Computed values

Within BLYP, CdZnO2 (space group P3m1) is found to have an elastic tensor component C44 of 24.62 GPa, a VRH Poisson's ratio of 0.361, a polycrystalline longitudinal sound velocity of 4.820 km/s, a transverse elastic wave velocity in the polycrystal of 2.247 km/s and a ΘD (elastic) of 305.2 K. Within GGA-PBE, zirconium mononitride (ZrN) (space group Fm-3m) (on the lattice of InN) is found to have an elastic tensor component C44 of 111.9 GPa, a VRH Poisson's ratio of 0.223, a polycrystalline longitudinal sound velocity of 7.223 km/s, a transverse elastic wave velocity in the polycrystal of 4.312 km/s and a ΘD (elastic) of 604.7 K. In the lab, unstrained ZrN (Fm-3m) shows a C44 of 138 GPa (295 K, neutron scattering), a Poisson's ratio of 0.26 and a Debye temperature of 515 K (calorimetric). ordered NaMg0.5Hg0.5 (space group P63/mmc) was studied in PET-MAD-S 1.6 (machine-learned potential), where its elastic tensor component C44 equals 8.66 GPa. CSi5 (space group P3m1) was studied in GFN1-xTB (tight binding), where its elastic tensor component C44 equals 45.29 GPa. Within PET-MAD-S 1.6+D3(BJ) (machine-learned potential), trigonal Te (space group P3121) is found to have an elastic tensor component C44 of 27.72 GPa and a VRH Poisson's ratio of 0.310. Experimentally, Te (P3121) has a C44 of 31.2 GPa (trigonal, single crystal, constant electric field) and a Poisson's ratio of 0.33 (hexagonal). Pb2CGe (space group P-4m2) was studied in PET-OMAD-S (machine-learned potential), where its elastic tensor component C44 equals 21.62 GPa. Within PET-OMat-S (machine-learned potential), Al2InGa3N6 (space group P31m) is found to have an elastic tensor component C44 of 91.08 GPa, a VRH Poisson's ratio of 0.242, a Vickers hardness (empirical model) of 15.60 GPa, a polycrystalline longitudinal sound velocity of 7.539 km/s, a transverse elastic wave velocity in the polycrystal of 4.396 km/s and a ΘD (elastic) of 634.8 K. Within PET-MAD-S 1.6 (machine-learned potential), ordered Ga0.5Al0.5P (space group P-4m2) is found to have an elastic tensor component C44 of 62.79 GPa, a VRH Poisson's ratio of 0.248, a Vickers hardness (empirical model) of 7.281 GPa, a polycrystalline longitudinal sound velocity of 6.672 km/s, a transverse elastic wave velocity in the polycrystal of 3.864 km/s and a ΘD (elastic) of 467.3 K.